First-principles data

According to r2SCAN0, Al2Se3S2 [Cm, no. 8] (uniaxial strain ε = +1% along [010]) has a computed band gap of 3.58 eV. At the optPBE-vdW level, PbZnSe2 [I-42d, no. 122] shows an electron effective mass of 0.44 m_e. According to vdW-DF-cx, NiN4H6O4 [C2/m, no. 12] (at p = 6 GPa) has an electron effective mass of 1.24 m_e. According to PBEsol+SOC, AuCu3-type UPb3 has a computed band gap of 0.00 eV. Experimentally, UPb3 (Pm-3m) has a band gap of 0 eV (a metal, no gap). At the r²SCAN level, BeSnPSb [Cc, no. 9] shows a mean distance from the Sb site to its 2 nearest neighbours of 2.477 Å. At the r²SCAN level, PdAg2Cu3Sn6 [P3m1, no. 156] shows a formation energy of -0.05 eV/atom. According to vdW-DF-C09, C2H8N4O3 [P21/c, no. 14] (at p = 2 GPa) (remark: doubtful) has an electron effective mass of 2.32 m_e. At the PET-OMat-S (machine-learned potential) level, TiSn4C5 [P3m1, no. 156] shows a bulk modulus of 128 GPa. According to GGA-PBEsol, Au4Si [P4/nmm, no. 129] has a formation energy of -0.03 eV/atom. At the HISS level, C3H6N2S [P21/c, no. 14] (at p = 1 GPa) (remark: doubtful: the cells may differ in a second way, such as a distortion that only some of them made, so their differences needn't come from the stated change) shows a computed band gap of 5.38 eV. At the HSE level, Na4SeO5 [I4, no. 79] shows a formation energy of -1.35 eV/atom. According to rev-vdW-DF2, IrCuO4 [I41md, no. 109] (remark: doubtful: it includes the strain energy of another functional's geometry) has a formation energy of -0.77 eV/atom. According to r²SCAN, NaBe2Zn2P3 [C2/m, no. 12] (R-3m configuration, 67% heteroatomic pairs) has an onset of strong absorption (10 per μm) of 2.885 eV, a reflectance at 589 nm of 30.49 %, a refractive index at 589 nm of 3.426, an extinction coefficient at 589 nm of 0.355, a refractive index at 193 nm of 1.303 and an extinction coefficient at 193 nm of 2.726. According to HSE, Hg7Al [Fm-3m, no. 225] has a volume of 24.1 Å³/atom. At the rVV10 level, C14H10N4O4 [P-1, no. 2] (-2.4% strain along the [100] axis, no transverse cell relaxation) shows a computed band gap of 2.44 eV. According to optB88-vdW, AlVSe4 [P2/m] has a density of states within about 0.2 eV of the Fermi level of 0.480 states/eV per atom, a spin polarisation near the Fermi level of 42.11 % and a largest spin moment on one atom of 0.567 μB. According to OFR2, TaMnPd6 [P4/mmm] has a formation energy of -0.43 eV/atom. According to r2SCAN+rVV10, In4PbGe3Te4 [Pm, no. 6] (+2.25% biaxial (001) strain at constant perpendicular cell length) has a computed band gap of 0.00 eV. At the HSE06+D3 level, POF [P21, no. 4] (uniaxial strain ε = +2.4% along [001]) shows a longest distance from O to its first shell of neighbours of 1.643 Å. According to HSEsol, C24H14N2O2Te2 [P21/c, no. 14] has a computed band gap of 1.57 eV. At the DFT-LDA level, CaCdPH [P63mc] (-2% biaxial strain in the (0001) plane) shows an electron effective mass of 0.44 m_e. According to N12, KBaBi [P-62m] has a shear modulus (Hill average) of 10.67 GPa, a Young's modulus (Hill average) of 26.85 GPa, an elastic constant C11 of 30.12 GPa, an elastic constant C12 of 12.05 GPa, an elastic constant C13 of 11.92 GPa and an elastic constant C33 of 35.11 GPa. According to r2SCAN+rVV10, FeIr3 [I4/mmm, no. 139] has a formation energy of -0.09 eV/atom. At the HSE level, KPbTa2O6 [Fm-3m, no. 225] (uniaxial strain ε = +2% along [110]) shows a density of states within about 0.2 eV of the Fermi level of 0.181 states/eV per atom. According to DD-r2SCANH, SbAlI6 [C2/m, no. 12] has a computed smallest direct gap of 3.629 eV. According to MACE-MPA-0 (machine-learned potential), Co2Pb5 [R-3m, no. 166] has a shear modulus (Hill average) of 16.54 GPa, a Young's modulus (Hill average) of 44.75 GPa, an elastic constant C11 of 71.05 GPa, an elastic constant C12 of 32.01 GPa, an elastic constant C13 of 41.06 GPa and an elastic constant C33 of 93.10 GPa. According to GGA-PBEsol, Cs2KVBr6 [Fm-3m, no. 225] (lattice fixed to that of Cs2KVCl6) has a spin polarisation near the Fermi level of 100 % and a largest spin moment on one atom of 1.818 μB. According to MACE-MPA-0 (machine-learned potential), Sc4RhCu3 [P4/mmm, no. 123] has a volume of 17.2 Å³/atom. At the GGA-PBEsol level, CrPt6Mn [P4/mmm, no. 123] shows a volume of 14.4 Å³/atom. According to AM05, Sc3ZrNi2 [P4/mmm] (remark: doubtful: it includes the strain energy of another functional's geometry) has a formation energy of -0.29 eV/atom. At the HISS level, Li3NpSe4 [Fmmm, no. 69] shows a magnetic moment of 0.25 μB/atom. According to HSE, Ga2S2Te [I41md, no. 109] ((110) in-plane biaxial strain of -1%) has a volume of 25.8 Å³/atom.